Computed values

GeSi5 (Pmma), -1.6% [010] uniaxial strain
functional: GLLB-SC
hole effective mass (harmonic mean over directions): 0.218 mₑ

21R-SiC, shear strain of +6.75% between the [11-20] and [1-100] directions
functional: DFT-PBEsol
hole effective mass (harmonic mean over directions): 0.623 mₑ
energy difference ΔE with respect to the unstrained lattice: 27.89 meV per atom
shearing stress: 12.77 GPa
expt.: unstrained SiC (6H, P63mc): hole mass 1 m_e

VTaK2O6 (Fm-3m)
functional: DFT (r2SCAN)
remark: doubtful
hole effective mass (harmonic mean over directions): 1.436 mₑ

Sc2O3 (P-3m1)
functional: DFT (r2SCAN)
hole effective mass (harmonic mean over directions): 0.841 mₑ

AlScO3 (R32)
functional: revTPSS
remark: doubtful
hole effective mass (harmonic mean over directions): 1.711 mₑ

WS2 (P6_3/mmc), +2.4% [11-20] uniaxial strain
functional: PBE+D3(BJ)
hole effective mass (harmonic mean over directions): 0.596 mₑ
energy difference ΔE with respect to the unstrained lattice: 6.842 meV per atom
σ (uniaxial, tension positive): 5.256 GPa
expt.: WS2 (single-layer 2H, P63/mmc): hole mass 0.45 m_e (monolayer, doped, 85 K, ARPES)

AlGa2N3 (P3m1), +1.5% [11-20] uniaxial strain
functional: r2SCAN+D3(BJ)
hole effective mass (harmonic mean over directions): 0.503 mₑ
energy difference ΔE with respect to the unstrained lattice: 2.223 meV per atom
σ (uniaxial, tension positive): 4.413 GPa

Al2GaInO6 (R3), (0001) biaxial strain, ε = -1.6%
functional: DFT-PBE
remark: doubtful
hole effective mass (harmonic mean over directions): 2.093 mₑ

SbTaO4 (Pmn21)
functional: rSCAN
remark: doubtful
hole effective mass (harmonic mean over directions): 2.124 mₑ

ScGaIn2O6 (R3), +1.8% shear strain between [11-20] and [0001]
functional: DFT-PBEsol
remark: doubtful
hole effective mass (harmonic mean over directions): 1.984 mₑ

ZnSiN2 (P3m1)
functional: DFT-PBE
hole effective mass (harmonic mean over directions): 0.589 mₑ
G_H: 91.44 GPa
isotropic Young's modulus in the Voigt–Reuss–Hill (VRH) scheme: 231.9 GPa
elastic constant C11: 299.4 GPa
elastic constant C12: 113.2 GPa

GaSc4YN6 (C2), constrained to the YSc4InN6 lattice
functional: DFT-PBE
hole effective mass (harmonic mean over directions): 0.389 mₑ